Relaxed structures from a DFT study of interstitial Au in GeO2 (P42/mnm)

They can include metastable forms and reference structures, such as a clean host or a free molecule. Learned potentials proposed many of the starting structures, and made any amorphous part.

A periodic cell (AuGe32O64, charge +4, atomic moments summing to 0.9 μB), relaxed in r2SCAN with forces of up to 0.18 eV/Å left:
97
Lattice="0 8.8233 -5.7402 8.8233 0 -5.7402 -8.8233 0 -5.7402" pbc="T T T"
O 0.826 7.996 -15.806
O 1.239 5.947 -14.352
O -1.35 7.434 -14.353
O 3.026 7.532 -14.352
Ge -0.013 8.798 -14.352
O 0.848 3.559 -12.993
O -0.919 5.247 -12.886
Ge -2.257 6.6 -12.923
Ge 2.184 6.788 -12.854
O -3.548 7.936 -12.913
O 0.826 8 -12.897
O 5.243 7.952 -12.935
O 1.287 1.329 -11.462
O -1.346 3.017 -11.501
Ge -0.024 4.416 -11.458
Ge 4.33 4.416 -11.467
O -3.103 5.75 -11.457
O 1.304 5.774 -11.492
O -5.771 7.501 -11.536
O -1.359 7.473 -11.515
Ge -4.41 8.782 -11.468
Ge -0.041 8.813 -11.456
Ge 4.416 8.774 -11.5
O 3.061 7.483 -11.439
O 7.465 7.465 -11.449
O -3.575 3.445 -10.157
Ge -2.192 2.049 -10.116
O 5.219 3.529 -10.068
O -5.297 5.386 -10.098
Ge -2.199 6.694 -10.088
Ge -6.629 6.79 -10.116
O 5.277 7.933 -10.052
O -0.852 0.845 -10.032
Ge 2.181 2.197 -10.038
O 0.799 3.534 -10.033
O -0.925 5.255 -10.032
O 3.502 5.252 -10.04
Ge 2.177 6.607 -10.039
Ge 6.565 6.595 -10.043
O -3.583 7.953 -10.034
O 0.836 7.957 -10.048
Ge 4.373 0.025 -8.613
O -3.065 1.319 -8.611
O 1.317 1.34 -8.61
O 5.704 1.331 -8.611
O -5.577 2.699 -8.608
O 7.376 2.998 -8.612
O 3.026 3.056 -8.612
O -1.567 3.191 -8.611
Ge -3.202 4.155 -8.614
Au -6.414 4.41 -8.616
Ge 4.377 4.381 -8.614
Ge 8.51 4.355 -8.599
Ge 0.038 4.47 -8.612
O 5.745 5.708 -8.614
O 1.317 5.773 -8.614
O -3.094 5.869 -8.613
O -1.363 7.474 -8.614
O 3.047 7.45 -8.616
Ge 4.424 8.738 -8.612
Ge -0.048 8.797 -8.612
O -5.253 0.765 -7.17
O -0.85 0.847 -7.192
O 3.521 0.849 -7.154
Ge 2.183 2.198 -7.182
Ge 6.543 2.167 -7.169
O 0.802 3.539 -7.186
O 5.218 3.529 -7.16
O -5.321 5.346 -7.168
O -0.925 5.256 -7.192
O 3.503 5.256 -7.194
Ge 2.179 6.611 -7.192
O 0.833 7.954 -7.179
Ge -6.612 1.974 -7.137
Ge -2.184 2.054 -7.107
O -3.566 3.446 -7.065
Ge -2.199 6.693 -7.14
O 1.284 1.338 -5.756
O 5.739 1.276 -5.761
O -5.829 3.047 -5.789
Ge -0.021 4.429 -5.765
Ge 4.332 4.425 -5.764
O -3.111 5.749 -5.774
Ge -0.04 8.809 -5.767
O -3.079 1.282 -5.724
O -1.327 3.018 -5.713
O 2.998 3.047 -5.694
O 1.304 5.778 -5.735
O -0.904 0.842 -4.3
O 3.574 0.756 -4.319
O -5.301 0.853 -4.33
Ge 2.225 1.966 -4.344
Ge -2.279 2.168 -4.312
O -0.912 5.237 -4.329
O 0.91 3.588 -4.183
O 1.302 1.29 -2.872
O -0.904 0.841 -1.442
